Computed values

## SnGe2SeTe2 in P3m1, (010) surface, 6.3 Å film
DFT-PBE results
electron affinity: 4.23 eV

## titanium trisulphide (TiS₃) in P2₁/m, sheet, thickness of 3 layers
DFT (LDA) results
electron affinity: 5.36 eV

## carbon (C) in Fd3̄m, (110) surface, H-terminated 16.4 Å slab
PBE0@PBE results
electron affinity: 0.53 eV

## TiSnS4 in Imma, (110) surface, 5.1 Å film
DFT-HSE06 results
electron affinity: 4.87 eV

## AlGa₂In₂Sb₅ in R3m, (112̄0) surface, film thickness 6.8 Å
DFT-r2SCAN results
electron affinity: 4.53 eV

## rhombohedral moly disulfide, sheet, thickness of 4 layers
HSE06@PBE results
remark: doubtful
electron affinity: 3.81 eV
experiment: MoS2 (P63/mmc): electron affinity = 4 eV

## Ga4SeS3 in Cm, sheet, 1 layer
HSE03 results
remark: doubtful
electron affinity: 3.43 eV

## WSSe, neutral vacancy on the Se sublattice (VSe) (site 3 of 3) in a sheet, 27-site supercell
HSE06@PBE results
remark: doubtful
electron affinity: 4.02 eV

## Sr₃As₄ in Fdd2, (010) surface, film thickness 13.3 Å
PBE+D3 results
electron affinity: 2.71 eV

## r-boron nitride in R3m, sheet, thickness of 2 layers
DFT-PBEsol results
remark: doubtful
electron affinity: 1.56 eV
experiment: BN (cubic, F-43m): electron affinity = -0.3 eV

## GeSSe in P2/m, sheet, 1-layer slab
DFT-r2SCAN results
electron affinity: 5.83 eV

## AlN, neutral N vacancy in a sheet, 32-atom cell
HSE06+D3(BJ) results
electron affinity: 2.30 eV

## magnesium silicon nitride (MgSiN₂) in R3̄m, (112̄0) surface, film thickness 8.5 Å
DFT-PBEsol results
electron affinity: 2.26 eV

## ZnMgO₂ in P3m1, (112̄0) surface, film thickness 6.5 Å
DFT (LDA) results
electron affinity: 3.94 eV

## galena (PbS) in Fm-3m, (110) surface, 12.5 Å film
HSE06@PBE results
electron affinity: 3.35 eV
experiment: PbS (Fm-3m): electron affinity = 4.6 eV (300 K)

## Al₄PAs₂Sb in P3m1, (112̄0) surface, film thickness 6.1 Å
PBE0@PBE results
electron affinity: 3.90 eV

## AlGaInAs₃ in Imm2, (010) surface, film thickness 8.2 Å
DFT-r2SCAN results
electron affinity: 4.00 eV

## hafnium(IV) oxide (HfO₂), (100) film, around 10 angstroms thick, outermost oxygen swapped out for sulfur
HSE06@PBE results
electron affinity: 4.59 eV

## Ti2Pt2GeSi in R3m, (11-20) surface, 10.4 Å film
AM05 results
electron affinity: 3.73 eV

## Mg2ZnO3 in P-3m1, (10-10) surface, 10.3 Å film
WC results
electron affinity: 3.78 eV

## TiGeO₄ in Pmn2₁, (100) surface, film thickness 8.7 Å
LDA+U results
electron affinity: 4.43 eV

## LiNa₅C₆ in Imm2, (010) surface, film thickness 6.1 Å
DFT-r2SCAN results
electron affinity: 0.94 eV

## zinc-blende aluminium antimonide, (110) surface, film thickness 6.6 Å
MS2 results
electron affinity: 4.91 eV
experiment: electron affinity = 3.6 eV ((110) face, photoelectric threshold minus the band gap)

## YAlO3 in R-3c, (11-20) surface, 5.3 Å film
HSE06@PBE results
electron affinity: 2.00 eV